Simulation summary

crystal; symmetry; case; theory; remark; result; measured
titanium digermanide; Immm; -; DFT (r2SCAN); -; average volume per atom 16 Å³ per atom; TiGe2 (Fddd): volume = 15.97 Å³/atom (diffraction)
lanthanum niobate; P-4m2; -; DFT-PBE; -; "ρ_calc 6.380 g/cm^3; mean distance to the closest neighbouring atom 2.159 Å; unit cell dimension a 3.643 Å; lattice constant c 5.800 Å; mean distance between the lanthanum site and the 4 closest atoms 2.288 Å"; LaNbO4 (monoclinic, C2/c): density = 5.906 g/cm³ (powder, X-ray density, XRD unit cell)
Sc4YAl2N7; R3m; at 4 GPa; DFT-PBE; -; dilatation ΔV/V -1.908 %; -
SnTiSe3Te; P21/m; -; revPBE; -; calculated E_gap 0.0 eV; -
antifluorite potassium telluride; -; -; GW (G₀W₀@PBE); -; calculated E_gap 3.7 eV; -
ordered SnS0.5Se0.5; Pmmn; -; DFT-PBE; -; "unit cell dimension a 4.195 Å; cell parameter along the b axis 5.974 Å; lattice constant c 8.394 Å; ρ_calc 5.502 g/cm^3; mean distance to the closest neighbouring atom 2.935 Å"; -
BiSbSe2Te; R3m; (0001) in-plane biaxial strain of -1.2%; PET-OMAD-S+D3(BJ) (machine-learned potential); without LO-TO splitting; highest Γ-point phonon frequency 186 cm⁻¹; unstrained BiSbSe2Te (R3m): highest zone-centre phonon = 186.6 cm⁻¹ (5 K, polarised Raman scattering)
In2BN3; P3m1; -; PET-OMat-S (machine-learned potential); -; lowest q = 0 optical phonon frequency ν_opt (minus sign if imaginary) -250.0 cm⁻¹; -
HfZr2GeO8; P-4m2; -; GLLB-SC; -; calculated E_gap 2.5 eV; -
ScAl3O6; R3; -; DFT-PBEsol; -; CBM effective mass 2.37 m₀; -
ordered SnS1.5Se0.5; Pmc21; -; SevenNet-l3i5+D3(BJ) (machine-learned potential); -; average volume per atom 24 Å³ per atom; -
MoSe2; -; sheet; hybrid DFT (HSE06); -; calculated E_gap 2.1 eV; -
NbAl5; P-3m1; -; PET-MAD-S 1.6 (machine-learned potential); -; bulk modulus K 99 GPa; -
CdHgAsI; R3m; (11-20) in-plane biaxial strain of +0.75%; DFT-PBE; -; average volume per atom 36 Å³ per atom; -
hexagonal Ag2O; P-3m1; -; DFT (r2SCAN); -; "N(EF) 0.623 states/eV per atom; Fermi velocity averaged over the Fermi surface 3.748 10⁵ m/s"; -
RuRh2Co3; P3m1; -; DFT (LDA); -; "electronic DOS in a window of about ±0.2 eV centered on the Fermi energy 1.177 states/eV per atom; electron spin polarization in an energy window around EF -7.94 %; maximum spin magnetic moment on a single atom 1.686 μB"; -
ordered In0.5Ga0.5S0.25Se0.75; P3m1; (0001) in-plane biaxial strain of +4.5%; PET-OMat-S+D3(BJ) (machine-learned potential); without LO-TO splitting; highest Γ-point phonon frequency 260 cm⁻¹; -
Zr3MoTi4Si8; Pmm2; -; DFT-PBE; -; "ρ_calc 5.045 g/cm^3; mean distance to the closest neighbouring atom 2.611 Å; unit cell dimension a 3.713 Å; cell parameter along the b axis 7.432 Å; lattice constant c 9.372 Å; mean distance between the molybdenum site and the 12 closest atoms 2.842 Å"; -
HfCoIrSi2; Cmme; -; PET-OMat-S (machine-learned potential); without LO-TO splitting; highest Γ-point phonon frequency 528 cm⁻¹; -
normal spinel magnesium indium sulfide; -; -; DFT-PBEsol; -; "unit cell dimension a 10.75 Å; ρ_calc 4.084 g/cm^3; mean distance to the closest neighbouring atom 2.507 Å"; a = 10.687 Å (spinel), density = 4.132 g/cm³ (spinel, X-ray density)
TaNb2CN2; C2/m; -; MACE-MPA-0 (machine-learned potential); without LO-TO splitting; highest Γ-point phonon frequency 643 cm⁻¹; -
GaBAsSb; Pmm2; -; PET-OMat-S (machine-learned potential); without LO-TO splitting; highest Γ-point phonon frequency 534 cm⁻¹; -
Sn2Pb5Si; P3m1; -; rSCAN; -; electronic DOS in a window of about ±0.2 eV centered on the Fermi energy 0.253 states/eV per atom; -
Sr2TiSnO6; I4/m; at 6 GPa; hybrid DFT (HSE06); -; calculated E_gap 5.0 eV; -